{"formula": "Mo2SeS3", "case": "sheet, -1.6% uniaxial strain along a shortest lattice vector", "xc": "PW91", "m_e* [mₑ]": 0.66}
{"formula": "Hf4C3N", "sg": "No. 65", "case": "[100] axis strained uniaxially by +1.5%", "xc": "PET-OMAD-S (machine-learned potential)", "volume [Å³/atom]": 12.1}
{"formula": "MnPd", "sg": "No. 187", "xc": "RPBE", "remark": "not the ground state", "heat of formation [eV/atom]": -0.12}
{"formula": "1T-hafnium diselenide", "sg": "No. 164", "case": "sheared by +2.25% between the [11-20] and [0001] axes", "xc": "PET-MAD-S 1.6+D3(BJ) (machine-learned potential)", "remark": "without LO-TO splitting", "maximum zone-center phonon frequency (no LO-TO splitting) [cm-1]": 225}
{"formula": "simple cubic bismuth", "xc": "WC", "DOS near E_F (about ±0.2 eV) [states/eV per atom]": 0.564}
{"formula": "TiNbGe2Si2", "sg": "No. 22", "xc": "PBEsol", "d_max from Ge to its first coordination shell [Å]": 2.847}
{"formula": "RuNi3Si8", "sg": "No. 12", "xc": "PBE", "DOS near E_F (about ±0.4 eV) [states/eV per atom]": 0.218}
{"formula": "zinc metasilicate (ZnSiO3)", "sg": "No. 155", "case": "[0001] axis strained uniaxially by -2%", "xc": "PBEsol", "volume [Å³/atom]": 8.8, "experiment": "unstrained ZnSiO3 (C2/c): volume = 11.05 Å³/atom (diffraction)"}
{"formula": "Li2CdSnGa2", "sg": "No. 160", "xc": "r2SCAN", "remark": "doubtful: it includes the strain energy of another functional's geometry", "heat of formation [eV/atom]": -0.21}
{"formula": "RhCo", "sg": "No. 221", "xc": "WC+SOC", "DOS near E_F (about ±0.2 eV) [states/eV per atom]": 1.570, "average electron speed at the Fermi level [10⁵ m/s]": 2.810, "largest atomic spin magnetic moment [μ_B]": 2.096}
{"formula": "GeSb2P2I2", "sg": "R3m", "xc": "PBE", "volumetric mass density [g cm⁻³]": 5.434, "mean nearest-neighbor separation [Å]": 2.833, "a-axis lattice constant [Å]": 3.838, "lattice parameter c [Å]": 45.40, "mean distance d_avg of the 3 nearest atoms from the Ge site [Å]": 2.465}
{"formula": "Ta3Ni2Si", "sg": "No. 227", "xc": "PBEsol", "volume [Å³/atom]": 14.1}
{"formula": "WVS2Se2", "sg": "No. 156", "case": "+3% biaxial (0001) strain at constant perpendicular cell length", "xc": "r2SCAN+rVV10", "net magnetic moment μ [μ_B/atom]": 0.17}
{"formula": "CuCdGaO3", "sg": "No. 156", "xc": "PET-MAD-S 1.6 (machine-learned potential)", "volume [Å³/atom]": 11.0}
{"formula": "trigonal selenium", "sg": "No. 154", "case": "ε_biax = -2.4% in the (0001) plane", "xc": "LDA", "volume [Å³/atom]": 22.1, "experiment": "unstrained Se (P3121): volume = 27.26 Å³/atom (diffraction)"}
{"formula": "lithium aluminum disulfide (LiAlS2)", "sg": "No. 166", "xc": "PET-OMat-S (machine-learned potential)", "Hill-averaged shear modulus G_H [GPa]": 44.40, "Young's modulus (Voigt–Reuss–Hill average) [GPa]": 108.3, "elastic stiffness coefficient c11 [GPa]": 158.0, "elastic stiffness coefficient c12 [GPa]": 38.21, "elastic stiffness coefficient c13 [GPa]": 20.93, "elastic stiffness coefficient c33 [GPa]": 115.2}